First-principles data

With DFT-PBE, we obtain for FeNi2O4 (Fd-3m, no. 227) (remark: doubtful) a cell parameter a of 8.111 Å, a density of 5.906 g/cc, a mean nearest-neighbour (NN) spacing of 1.863 Å and an average distance between Fe and its 4 nearest neighbours of 1.809 Å.
Experiment gives Li7SbO6 (R3) a = 5.393, c = 15.084 Å (diffraction). Calculations on Li7SbO6 (R3, no. 146) with DFT-PBEsol yield a cell parameter a of 5.561 Å and a length of lattice vector c of 14.52 Å.
With DFT-PBEsol, we obtain for Ge substituting for Ga in wurtzite GaP (P63mc) (1 in 18) a cell parameter a of 3.843 Å, a length of lattice vector c of 6.299 Å, an average distance from the dopant site to its 4 nearest neighbors of 2.380 Å and an atomic volume change ΔΩ/Ω_0 of 0.268 %.
Calculations on In substituting for Ge in Ge (P-3m1) (1 in 36) with DFT-PBEsol yield a cell parameter a of 4.018 Å, a length of lattice vector c of 6.624 Å, an average distance from the dopant site to its 4 nearest neighbors of 2.561 Å and an atomic volume change ΔΩ/Ω_0 of 0.336 %.
With DFT-PBE, we obtain for germanium incorporated on the aluminum sublattice (Ge_Al) in GaAlN2 (Pmc21, no. 26) (1/8 substitution) a cell parameter a of 3.188 Å, a b-axis lattice constant of 5.517 Å, a length of lattice vector c of 5.192 Å, an average distance from the dopant site to its 4 nearest neighbors of 1.931 Å and an atomic volume change ΔΩ/Ω_0 of 1.911 %.
With DFT-PBE, we obtain for Sb substituting for Te (site 3 of 7) in Cd3Hg2Zn2Te7 (R3m) (14.3% Sb) a cell parameter a of 4.550 Å, a length of lattice vector c of 80.19 Å, an average distance from the dopant site to its 4 nearest neighbors of 2.855 Å and an atomic volume change ΔΩ/Ω_0 of -0.735 %.
In the lab, BiSe (P-3m1) shows a = 4.179, c = 23.028 Å (powder X-ray diffraction). With PBE+D3(BJ), we obtain for nevskite (BiSe) (P-3m1) a cell parameter a of 4.220 Å and a length of lattice vector c of 22.63 Å.
With DFT-r2SCAN, we obtain for lithium incorporated on the palladium sublattice (Li_Pd) (next to 4 Mn, 4 Ni and 4 Pd) in MnFePd3Ni3 (Pmmm, no. 47) (16.7% Li substitution) a cell parameter a of 3.735 Å, a b-axis lattice constant of 3.699 Å, a length of lattice vector c of 7.371 Å, an average distance from the dopant site to its 12 nearest neighbors of 2.668 Å and an atomic volume change ΔΩ/Ω_0 of -1.258 %.
Calculations on V substituting for Ti in Ti3MnO8 (P63mc) (1 in 6) with DFT-PBE yield a cell parameter a of 5.895 Å, a length of lattice vector c of 8.866 Å, an average distance from the dopant site to its 6 nearest neighbors of 1.948 Å and an atomic volume change ΔΩ/Ω_0 of -0.625 %.
With DFT-r2SCAN, we obtain for magnesium incorporated on the aluminum sublattice (Mg_Al) in In2Ga3AlAs6 (P3m1, no. 156) (1/4 substitution) a cell parameter a of 4.098 Å, a length of lattice vector c of 20.44 Å, an average distance from the dopant site to its 4 nearest neighbors of 2.561 Å and an atomic volume change ΔΩ/Ω_0 of 0.473 %.
Calculations on mercury incorporated on the aluminum sublattice (Hg_Al) (3-fold site) in Al2NP (P3m1, no. 156) (1/18 substitution) with DFT-PBE yield a cell parameter a of 3.491 Å, a length of lattice vector c of 5.883 Å, an average distance from the dopant site to its 3 nearest neighbors of 2.481 Å and an atomic volume change ΔΩ/Ω_0 of 1.819 %.
Calculations on NiAl4 (R-3m) with DFT-PBE yield a cell parameter a of 2.837 Å, a length of lattice vector c of 32.16 Å, a density of 3.703 g/cc, a mean nearest-neighbour (NN) spacing of 2.618 Å and a shortest interatomic distance of 2.476 Å.
With DFT-r2SCAN, we obtain for aluminum incorporated on the platinum sublattice (Al_Pt) in vacancy-ordered double perovskite Cs2PtI6 (1/4 substitution) a cell parameter a of 11.55 Å, an average distance from the dopant site to its 6 nearest neighbors of 2.778 Å and an atomic volume change ΔΩ/Ω_0 of -0.574 %.
Calculations on a 2D slab of Sb2Te3 (at an in-plane biaxial strain of -2%) with DFT-PBE yield a cell parameter a of 4.224 Å and a z_max − z_min of the atomic positions of 7.551 Å.
With DFT (LDA), we obtain for CdHg2Zn2Te5 (Cm) a cell parameter a of 14.61 Å, a b-axis lattice constant of 4.414 Å and a length of lattice vector c of 10.84 Å.
Experimentally, Lu (P63/mmc) has a = 3.505, c = 5.553 Å (hexagonal) and a density of 9.849 g/cm³ (hexagonal, 293 K). With DFT-r2SCAN, we obtain for hexagonal close-packed Lu a cell parameter a of 3.512 Å, a length of lattice vector c of 5.463 Å, a density of 9.959 g/cc, a mean nearest-neighbour (NN) spacing of 3.402 Å and a shortest interatomic distance of 3.402 Å.
Calculations on ZrGe3O8 (Immm, no. 71) with DFT-r2SCAN yield a cell parameter a of 5.985 Å, a b-axis lattice constant of 6.337 Å and a length of lattice vector c of 6.510 Å.
With DFT-PBEsol, we obtain for AuIn2Sn2 (Fmm2, no. 42) a cell parameter a of 4.722 Å, a b-axis lattice constant of 4.732 Å, a length of lattice vector c of 21.37 Å, a density of 9.240 g/cc, a mean nearest-neighbour (NN) spacing of 3.109 Å and an average distance between Sn and its 12 nearest neighbours of 3.286 Å.
With DFT (LDA), we obtain for Al substituting for Zn (site 4 of 5) in Zn5Se4Te (R3m) (6.67% Al) a cell parameter a of 4.040 Å, a length of lattice vector c of 49.16 Å, an average distance from the dopant site to its 4 nearest neighbors of 2.434 Å and an atomic volume change ΔΩ/Ω_0 of 1.585 %.
Calculations on Ga substituting for In in corundum-type In2O3 (R-3c) (25% Ga) with DFT-PBE yield a cell parameter a of 5.455 Å, a length of lattice vector c of 14.45 Å, an average distance from the dopant site to its 6 nearest neighbors of 2.057 Å and an atomic volume change ΔΩ/Ω_0 of -6.532 %.
Calculations on Pd2As (P31m) with DFT-r2SCAN yield a cell parameter a of 6.683 Å and a length of lattice vector c of 3.646 Å.
With DFT (LDA), we obtain for Sn2GeSi (Pmm2, no. 25) a cell parameter a of 4.190 Å, a b-axis lattice constant of 4.250 Å, a length of lattice vector c of 6.044 Å, a density of 5.217 g/cc, a mean nearest-neighbour (NN) spacing of 2.528 Å and an average distance between Sn and its 4 nearest neighbours of 2.670 Å.
Calculations on a (0001)-oriented film of Al (roughly 12 angstroms thick) with DFT-PBE yield a cell parameter a of 2.854 Å, a mean nearest-neighbour (NN) spacing of 2.854 Å and a z_max − z_min of the atomic positions of 9.490 Å.
Calculations on titanium incorporated on the gallium sublattice (Ti_Ga) (site 1 of 2) in defect chalcopyrite HgGa2Se4 (I-4, no. 82) (10% Ti substitution) with DFT-PBE yield a cell parameter a of 5.887 Å, a length of lattice vector c of 11.10 Å, an average distance from the dopant site to its 4 nearest neighbors of 2.469 Å and an atomic volume change ΔΩ/Ω_0 of 0.758 %.
Calculations on MgCdZn2O4 (Amm2, no. 38) with DFT-PBEsol yield a cell parameter a of 3.316 Å, a b-axis lattice constant of 7.837 Å, a length of lattice vector c of 8.249 Å, a density of 5.135 g/cc, a mean nearest-neighbour (NN) spacing of 1.986 Å and a shortest interatomic distance of 1.962 Å.
As measured, C (P63/mmc) has a = 2.462, c = 6.707 Å (hexagonal graphite, 300 K, quoted earlier experiment). With rev-vdW-DF2, we obtain for graphite (C) (P63/mmc, no. 194) a cell parameter a of 2.466 Å and a length of lattice vector c of 6.639 Å.
Calculations on Ru3Ga4 (C2/m, no. 12) ((100) biaxial strain, ε_∥ = -0.5%) with DFT-PBEsol yield a cell parameter a of 11.72 Å, a b-axis lattice constant of 4.047 Å and a length of lattice vector c of 5.072 Å.
With DFT-PBEsol, we obtain for boron incorporated on the carbon sublattice (B_C) (next to 3 Hf, 1 Nb and 2 Ta) in Hf2TaNbC4 (P2/m, no. 10) (25% B substitution) a cell parameter a of 5.570 Å, a b-axis lattice constant of 3.214 Å, a length of lattice vector c of 5.588 Å, an average distance from the dopant site to its 6 nearest neighbors of 2.294 Å and an atomic volume change ΔΩ/Ω_0 of 2.323 %.
Experiment gives NbP (I41md) a = 3.325, c = 11.38 Å (NbP type, room-temperature phase) and a density of 6.48 g/cm³ (β). Calculations on NbP (I41md, no. 109) with DFT-PBEsol yield a cell parameter a of 3.321 Å, a length of lattice vector c of 11.27 Å, a density of 6.621 g/cc, a mean nearest-neighbour (NN) spacing of 2.516 Å and an average distance between Nb and its 6 nearest neighbours of 2.522 Å.
Calculations on As substituting for S (site 6 of 7) in Sn5S7Se3 (P3m1) (4.76% As) with PBE+D3(BJ) yield a cell parameter a of 3.746 Å, a length of lattice vector c of 28.61 Å, an average distance from the dopant site to its 3 nearest neighbors of 2.699 Å and an atomic volume change ΔΩ/Ω_0 of -1.078 %.
With DFT-PBE, we obtain for InGa3N4 (P3m1, no. 156) a cell parameter a of 3.302 Å and a length of lattice vector c of 10.82 Å.
With DFT-PBEsol, we obtain for palladium incorporated on the nickel sublattice (Pd_Ni) (next to 1 Ge, 6 Ni and 6 Si) in Ni4GeSi3 (R3, no. 146) (12.5% Pd substitution) a cell parameter a of 6.411 Å, a length of lattice vector c of 8.028 Å, an average distance from the dopant site to its 13 nearest neighbors of 2.656 Å and an atomic volume change ΔΩ/Ω_0 of 3.162 %.